{"formula": "tetragonal niobium nitride", "sg": "I41md", "xc": "PBE", "cell parameter a [Å]": 2.911, "unit-cell edge length c [Å]": 10.33, "mass density [g/cm³]": 8.113, "mean NN distance [Å]": 2.224, "closest interatomic contact involving niobium [Å]": 2.224, "experiment": "NbN (NaCl type, Fm-3m): density = 8.4 g/cm³"}
{"formula": "hexagonal Nd3FeGaSe7", "sg": "P63", "xc": "PBE", "cell parameter a [Å]": 10.32, "unit-cell edge length c [Å]": 6.526, "experiment": "a = 10.245, c = 6.408 Å (X-ray diffraction)"}
{"formula": "monoclinic HfZrTa2Te8", "sg": "P2/m", "xc": "r²SCAN+D3(BJ)", "cell parameter a [Å]": 6.633, "unit cell dimension b [Å]": 3.832, "unit-cell edge length c [Å]": 13.56, "mass density [g/cm³]": 7.960, "mean NN distance [Å]": 2.834, "conventional unit cell angle β [degrees]": 90.12}
{"formula": "tetragonal Ga2AlAs3", "sg": "I-4m2", "xc": "PBE", "cell parameter a [Å]": 4.066, "unit-cell edge length c [Å]": 17.21, "mass density [g/cm³]": 4.568, "mean NN distance [Å]": 2.485}
{"formula": "SiC", "sg": "Cm", "xc": "r2SCAN", "cell parameter a [Å]": 16.20, "unit cell dimension b [Å]": 3.085, "unit-cell edge length c [Å]": 5.428, "mass density [g/cm³]": 3.121, "mean NN distance [Å]": 1.826, "conventional unit cell angle β [degrees]": 109.3, "experiment": "SiC (phase not stated): density = 3.21 g/cm³ (platelets)"}
{"formula": "tetragonal perovskite SRO", "sg": "I4/mcm", "xc": "r2SCAN", "cell parameter a [Å]": 5.525, "unit-cell edge length c [Å]": 7.986, "mass density [g/cm³]": 6.449, "mean NN distance [Å]": 2.102, "shortest center-to-vertex distance in the Ru coordination polyhedron [Å]": 1.983, "longest Ru–neighbour distance in the first coordination sphere [Å]": 1.997, "experiment": "SrRuO3 (orthorhombic perovskite, Pnma): density = 6.518 g/cm³"}
{"formula": "delafossite copper aluminum oxide", "sg": "R-3m", "xc": "PBEsol", "cell parameter a [Å]": 2.857, "unit-cell edge length c [Å]": 17.01, "mass density [g/cm³]": 5.075, "mean NN distance [Å]": 1.878, "experiment": "a = 2.86, c = 16.95 Å (delafossite), density = 5.104 g/cm³ (rhombohedral, X-ray)"}
{"formula": "PbFCl-type BaFI", "case": "uniaxially strained by -1.5% along [110]", "xc": "PBE", "cell parameter a [Å]": 4.589, "unit-cell edge length c [Å]": 8.769, "mass density [g/cm³]": 5.094, "mean NN distance [Å]": 2.995, "shortest center-to-vertex distance in the Ba coordination polyhedron [Å]": 2.700, "longest Ba–neighbour distance in the first coordination sphere [Å]": 2.700, "experiment": "BaFI (P4/nmm): density = 5.45 g/cm³ (Eu-doped); unstrained BaFI (PbFCl type, P4/nmm): a = 4.66 Å"}